Calculated properties

formula	symmetry	expt.	method	volume [Å³ per atom]
WP2	C2/m	volume = 14.60 Å³/atom (diffraction)	PET-MAD-S 1.6 (machine-learned potential)	15
KNO3-IV	-	volume = 15.96 Å³/atom (298 K, diffraction)	DFT-LDA	14
Zr2CuSe4	Fd-3m	-	MACE-MPA-0 (machine-learned potential)	24
In2GaAlN4	P3m1	-	CHGNet 0.3.0 (machine-learned potential)	14